rhombohedral Sn4As3 [R-3m]; DFT-PBE; atomic volume: 26.1 Å3/atom [expt.: volume 24.76 Å³/atom (diffraction)]
tetragonal CaLa3Bi3Te [P4/mmm]; DFT (r2SCAN); theoretical density: 6.96 g/cc; E_hull (compound itself excluded from the hull): 22 meV per atom; cohesive energy: 4.32 eV per atom; D(EF): 0.022 per eV per atom